Computed values

When Cs3Sr (Pm-3m) is calculated with LDA, the N(E) within ~0.2 eV of E_F is 1.335 states/eV per atom, the Fermi-surface average of v_F is 2.893 10⁵ m/s, the G_VRH is 1.82 GPa, the E_VRH is 4.68 GPa, the C11 is 4.47 GPa and the C12 is 3.21 GPa.

We ran PET-OMat-S+D3(BJ) (machine-learned potential) on ZrPtS4 (C2/m) (+0.75% isotropic strain within the (100) plane) and found that its strain energy per atom is 1.101 meV per atom and its average in-plane stress (σ_xx + σ_yy)/2 (tensile > 0) is 1.085 GPa.

We ran PBE+D3(BJ) on ReWS2Se2 (P-6m2) (+1% uniaxial strain along [1-100]) and found that its lattice parameter a is 3.176 angstrom, its c is 12.57 angstrom, its ρ_calc is 8.998 g/cm^3, its ⟨d_NN⟩ is 2.471 angstrom, its minimum distance from W to its nearest neighbors is 2.411 angstrom and its largest W–ligand distance in the first coordination shell is 2.418 angstrom.

We ran LDA (VWN) on delta′-niobium nitride and found that its N(E) within ~0.2 eV of E_F is 0.211 states/eV per atom.

We ran PBE on Ga3AlPAs3 (Amm2) (uniaxially strained by +1.6% along [010], zero transverse strain) and found that its theoretical electronic band gap is 0.55 eV.

When Co2Ir (I4/mmm) (under 5 GPa) is calculated with PBEsol, the total magnetic moment per atom is 0.00 μB/atom.

When TiNiSi2 (Pmn21) is calculated with PBE, the ρ_calc is 5.141 g/cm^3, the ⟨d_NN⟩ is 2.425 angstrom, the lattice parameter a is 3.813 angstrom, the unit cell dimension b is 5.527 angstrom, the c is 4.988 angstrom and the ⟨d_NN⟩ (Ti site, 16-fold coordination) is 2.924 angstrom.

We ran r2SCAN on SbScSe2Te (R3m) (remark: doubtful) and found that its CBM effective mass is 0.54 m_e.

We ran r2SCAN on D022 vanadium trialuminide (remark: without LO-TO splitting) and found that its ω_max(Γ) is 401 cm^-1.

When BeO (P42/mnm) (+2% biaxial strain in the (001) plane, other dimensions held) is calculated with PBE, the strain energy per atom is 7.915 meV per atom and the average in-plane stress (σ_xx + σ_yy)/2 (tensile > 0) is 8.440 GPa.

We ran PBE on ordered In0.5Al0.5P (P3m1) and found that its ρ_calc is 3.601 g/cm^3, its ⟨d_NN⟩ is 2.432 angstrom, its lattice parameter a is 4.038 angstrom, its c is 6.654 angstrom and its ⟨d_NN⟩ (In site, 4-fold coordination) is 2.539 angstrom.

In experiments on GaN (F-43m), the band gap is 3.23 eV (cubic, 300 K). When zinc-blende GaN (F-43m) is calculated with GW (G0W0 from PBEsol), the theoretical electronic band gap is 2.92 eV.

When Ti3NbO8 (P2/m) is calculated with PBE (remark: doubtful), the N(E) within ~0.4 eV of E_F is 0.335 states/eV per atom.

When ordered SnS1.5Se0.5 (Cm) (+0.75% isotropic strain within the (100) plane) is calculated with PBE+D3, the average volume per atom is 24.4 Å³/atom.

When antiperovskite Cr3GaN is calculated with LAK (remark: doubtful: a missing or small moment may come from starting with too little spin, or none), the average volume per atom is 11.4 Å³/atom.

When ordered Hg0.5Zn0.5S (Cm) (uniaxial [010] strain of +3%) is calculated with LDA, the harmonic mean of the directional hole effective masses is 0.234 m_e, the strain energy per atom is 3.294 meV per atom and the uniaxial stress (tension positive) is 1.631 GPa.

We ran HSE06 on Mo3ReS5Se3 (P3m1) (+1.6% biaxial strain in the (0001) plane) (remark: doubtful: the k-mesh, or the interpolation on it, may be too coarse) and found that its total magnetic moment per atom is 0.06 μB/atom.

When Cs2Ni2Cl3I3 (Cm) (uniaxial [001] strain of -0.5%) is calculated with PBE, the lattice parameter a is 13.68 angstrom, the unit cell dimension b is 8.032 angstrom, the c is 6.381 angstrom, the ρ_calc is 4.135 g/cm^3, the ⟨d_NN⟩ is 2.775 angstrom and the minimum distance from I to its nearest neighbors is 2.751 angstrom.

When GST124 (R-3m) (-1% isotropic strain within the (0001) plane) is calculated with r2SCAN, the theoretical electronic band gap is 0.00 eV.

When YSc2AlN4 (I4/mmm) is calculated with PBEsol (remark: doubtful: the gap is so narrow that the bands may be inverted), the CBM effective mass is 0.22 m_e.

When WHfS2Se2 (Pm) is calculated with r2SCAN+D3(BJ), the N(E) within ~0.4 eV of E_F is 0.462 states/eV per atom.

When ordered Ga0.8Al0.2N (I-4) is calculated with PBEsol, the ρ_calc is 5.583 g/cm^3, the ⟨d_NN⟩ is 1.918 angstrom, the lattice parameter a is 7.071 angstrom, the c is 4.473 angstrom and the ⟨d_NN⟩ (N site, 4-fold coordination) is 1.937 angstrom.

When B4Ge (R-3m) is calculated with LDA, the formation energy is 0.31 eV/atom.

When unstrained C (P63/mmc) is measured, the volume is 8.82 Å³/atom (diffraction). When graphite (carbon) (P63/mmc) (+1% isotropic strain within the (0001) plane) is calculated with rVV10, the average volume per atom is 9.1 Å³/atom.

When PtOS (P4/nmm) is calculated with PBE, the N(E) within ~0.2 eV of E_F is 0.520 states/eV per atom.

When Zn2BiBr (R3m) is calculated with LDA (VWN), the N(E) within ~0.2 eV of E_F is 0.172 states/eV per atom.

We ran HSE06@PBE on Sr2HfSnO6 (P4/mmm) and found that its theoretical minimum direct band gap is 4.497 eV.

When Ba2SrHf3O9 (P4/mmm) is calculated with r2SCAN, the G_VRH is 107.6 GPa, the E_VRH is 267.0 GPa, the ν (Hill average) is 0.241, the polycrystalline longitudinal sound velocity is 6.268 km/s and the transverse elastic wave velocity in the polycrystal is 3.661 km/s.

When Mo4SSe4Te3 (P3m1) is calculated with PET-OMat-S+D3(BJ) (machine-learned potential), the average volume per atom is 21.0 Å³/atom.

We ran PBEsol on aluminum sulfide (R-3c) (-1.5% isotropic strain within the (0001) plane) and found that its strain energy per atom is 5.639 meV per atom and its average in-plane stress (σ_xx + σ_yy)/2 (tensile > 0) is -3.442 GPa.

Experimentally, unstrained CdTe (F-43m) has a highest zone-centre phonon of 141 cm⁻¹ (Raman scattering). When wurtzite CdTe (P63mc) (+0.8% biaxial strain in the (0001) plane) is calculated with PBEsol (remark: without LO-TO splitting), the ω_max(Γ) is 144 cm^-1.

We ran GFN1-xTB (tight binding) on SnSi2Ge3 (Imm2) (+1.2% isotropic strain within the (001) plane) and found that its average volume per atom is 24.7 Å³/atom.